Calculations on bixbyite-type Tm2S3 with vdW-DF2 yield a formation energy per atom of -2.3 eV per atom.
In experiments on Co3Nb (phase not stated), the formation enthalpy is -14.1 kcal/mol (298 K). Calculations on Co3Nb (space group #186) with r2SCAN+rVV10 yield a formation energy per atom of 0.0 eV per atom.
Experiment gives TiNi (Pm-3m) a formation enthalpy of -67 kJ/mol (B2). With OFR2, we obtain for B2 TiNi (space group Pm-3m) a formation energy per atom of -0.4 eV per atom.
With GGA-PBE, we obtain for cubic double perovskite WMgBa2O6 a formation energy per atom of -2.7 eV per atom.
Experiment gives La2O2S (P-3m1) a formation enthalpy of -1724 kJ/mol (powder, average of compiled experimental values). With HSE, we obtain for hexagonal La2O2S (space group #164) a formation energy per atom of -3.3 eV per atom.
Calculations on Bi3CsSe5 (space group #62) with HSE yield a formation energy per atom of -0.6 eV per atom.
In the lab, CsBr (Pm-3m) shows a formation enthalpy of -94.3 kcal/mol (CsCl type, 298 K). Calculations on CsCl-type CsBr (space group Pm-3m) with AM05 yield a formation energy per atom of -1.7 eV per atom.
With BEEF-vdW, we obtain for Ba6SbB3S12 (space group #14) a formation energy per atom of -1.5 eV per atom.
Experimentally, GeTe (R3m) has a formation enthalpy of -33.5 kJ/mol. Calculations on alpha-GeTe (space group #160) with r2SCAN, corrected for spin-orbit coupling yield a formation energy per atom of 0.0 eV per atom.
With rVV10, we obtain for ZnBaOS (space group #63) a formation energy per atom of -1.9 eV per atom.
Calculations on Bi4Pd3Ce3 (space group #220) with rVV10 yield a formation energy per atom of -0.8 eV per atom.
Calculations on delafossite InAgO2 with HSEsol yield a formation energy per atom of -1.1 eV per atom.
With GGA-PBEsol, we obtain for iseite (Mo3Mn2O8) a formation energy per atom of -1.8 eV per atom.
When Rh2S3 (Pbcn) is measured, the formation enthalpy is -260 kJ/mol, or -0.54 eV/atom (298 K, thermochemical tables). With LDA, we obtain for Rh2S3 (space group #60) a formation energy per atom of -0.7 eV per atom.
With r2SCAN0, we obtain for HfAu (space group P4/nmm) a formation energy per atom of -0.6 eV per atom.
Calculations on xenotime-type ScPO4 with GGA-PBEsol yield a formation energy per atom of -3.0 eV per atom.
With rev-vdW-DF2, we obtain for CuCsS6 (space group #2) a formation energy per atom of -0.4 eV per atom.
Experimentally, TlCl (Pm-3m) has a formation enthalpy of -204.1 kJ/mol, or -1.058 eV/atom (298 K). Calculations on TlCl (space group #221) with SCAN yield a formation energy per atom of -1.1 eV per atom.
Calculations on Ag2Nb(S2)(P2S6) (space group Pnma) with r2SCAN+rVV10 yield a formation energy per atom of -0.5 eV per atom.
In experiments on RuHf (Pm-3m), the formation enthalpy is -0.951 eV per atom (by calorimetry). Calculations on B2 RuHf (space group #221) with PET-OMATPES (a learned potential that was trained on r2SCAN), at its own relaxed structure and not DFT's yield a formation energy per atom of -0.9 eV per atom.
Calculations on LuNiSi3 (space group Cmmm) with LAK yield a formation energy per atom of -0.5 eV per atom.
Experimentally, ScAg (Pm-3m) has a formation enthalpy of -52.5 kJ/mol. Calculations on B2 ScAg (space group Pm-3m) with AM05 yield a formation energy per atom of -0.3 eV per atom.
Experiment gives CaC2 (I4/mmm) a formation enthalpy of -62.7 kJ/mol (298 K). Calculations on CaC2 (space group I4/mmm) with r2SCAN+rVV10 yield a formation energy per atom of -0.1 eV per atom.
With r2SCAN+D3, we obtain for TlAsSe2 (space group #14) a formation energy per atom of -0.3 eV per atom.